orthorhombic LiGaS2 by r2SCANh → theoretical minimum direct band gap 4.33 eV [experimental value: band gap = 4.15 eV (orthorhombic Pna21, single crystal, optical absorption)]
Ge2 Hf3 (space group P4/mbm) by BLYP → cell length a 7.246 Å, unit cell dimension c 3.765 Å [experimental value: a = 7.06, c = 3.72 Å (U3Si2 type)]
cubic BAs by BEEF-vdW (remark: without LO-TO splitting) → highest Γ-point phonon frequency 676 cm^-1 [experimental value: highest zone-centre phonon = 698 cm⁻¹ (zinc blende, single crystal, 294 K, Raman spectroscopy)]
Ba4 Cl2 Ge3 S9 (space group P6_3) by vdW-DF-cx → volume 27.3 Å³ per atom [experimental value: volume = 27.96 Å³/atom (293 K, diffraction)]